Computed values

formula  space group  system  method  remark  result  observed
AuIn2Nb  P4/mmm, No. 123  -  r2SCAN  -  near-Fermi-level density of states (DOS, window half-width ≈ 0.2 eV) 0.299 states/eV per atom; ⟨vF⟩ 5.377 10⁵ m/s; Drude ħω_p (rms average over x, y and z) 4.178 eV; ħω_p,ab 4.170 eV; Drude ħω_p (c-axis component) 4.194 eV; product of resistivity and electron mean free path, averaged over directions 22.39 10⁻¹⁶ Ω m²  -
LuNiZn4  P-6m2, No. 187  -  SCAN  -  near-Fermi-level density of states (DOS, window half-width ≈ 0.2 eV) 0.462 states/eV per atom  -
Mo6TiW4Zr  C2/m, No. 12  -  r2SCAN+SOC  -  volume per atom 16.1 Å³/atom  -
beta-MoB  Cmcm  +1.6% biaxial strain in the (001) plane  MACE-MPA-0 (machine-learned potential)  -  volume per atom 10.6 Å³/atom  unstrained MoB (I41/amd): volume 10.23 Å³/atom (diffraction)
MoN5Nb4  P-6m2, No. 187  -  PBEsol  -  volume per atom 10.5 Å³/atom  -
KAgPbF6  P312  -  SevenNet-0 (machine-learned potential)  -  formation energy -1.97 eV per atom  -
Hg2MgSe3  Cmc21, No. 36  -  HSE06  -  computed min. direct gap 1.098 eV; harmonic average of the effective mass of holes over crystal directions 0.271 m0  -
InPt2SiSr2  P4mm, No. 99  -  r2SCAN+SOC  -  formation energy -0.73 eV per atom  -
GaV  Cmcm, No. 63  (001) biaxial strain, ε = -1.5%  PBEsol+DMFT  -  max. long-lived d moment (PM state) 0.264 Bohr magnetons; largest instantaneous d-shell magnetic moment 1.939 Bohr magnetons; mass enhancement factor 1.351  -
Hf3N4Ta  Pmm2, No. 25  -  TASK  -  near-Fermi-level density of states (DOS, window half-width ≈ 0.2 eV) 0.292 states/eV per atom  -
Co3V2  I4/mmm, No. 139  under 4 GPa  r2SCAN  -  near-Fermi-level density of states (DOS, window half-width ≈ 0.2 eV) 0.802 states/eV per atom; degree of spin polarisation around EF -10.54 %; maximum local spin moment 1.628 Bohr magnetons  -
LiS3V  Cm, No. 8  -  r2SCAN  -  formation energy -0.96 eV per atom  -
BrCs2I5Pb2  Amm2, No. 38  -  BEEF-vdW  -  volume per atom 50.6 Å³/atom  -
Bi4In6PSb  P3m1, No. 156  -  PBEsol  -  volume per atom 35.1 Å³/atom  -
MgZr2O5  Cmcm  -  HSE06  -  computed band gap 6.06 eV  -
In6PAs4Sb  P3m1  -  HISS  -  computed band gap 0.36 eV  -
Nb5Ta2Ti  I4/mmm, No. 139  -  PET-OMat-S (machine-learned potential)  -  volume per atom 18.1 Å³/atom  -
HgO2Zn  C2/c, No. 15  (001)-plane biaxial strain: -4.5%, cell clamped out of plane  DD-PBE0  -  computed band gap 2.54 eV  -
K2Li2O4Pt  C2/m, No. 12  ε = +1% along [001], all other strain components zero  HSE06  -  computed band gap 3.14 eV  -
Ca2MgPd2  Immm, No. 71  (001) biaxial strain, ε = +2.4%  PBEsol  -  near-Fermi-level density of states (DOS, window half-width ≈ 0.2 eV) 0.425 states/eV per atom; strain energy 9.235 meV atom⁻¹; mean biaxial stress (tension positive) 2.703 GPa  -
aluminium trichloride  R-3, No. 148  under 3 GPa  r2SCAN+D3(BJ)  without LO-TO splitting  highest Γ-point phonon frequency 459 1/cm  -
FH2K3  I4/mmm, No. 139  -  GW (G0W0 from r2SCAN)  -  computed min. direct gap 7.167 eV  -
Ba2CuGe6Ir  Amm2, No. 38  -  MACE-MPA-0 (machine-learned potential)  -  formation energy -0.43 eV per atom  -
HfNiPdPt  Pmmm, No. 47  -  PBEsol  -  near-Fermi-level density of states (DOS, window half-width ≈ 0.2 eV) 0.234 states/eV per atom; ⟨vF⟩ 2.842 10⁵ m/s; GH 105.0 GPa; VRH-averaged elastic modulus E 271.8 GPa; Drude ħω_p (rms average over x, y and z) 2.458 eV; product of resistivity and electron mean free path, averaged over directions 55.38 10⁻¹⁶ Ω m²  -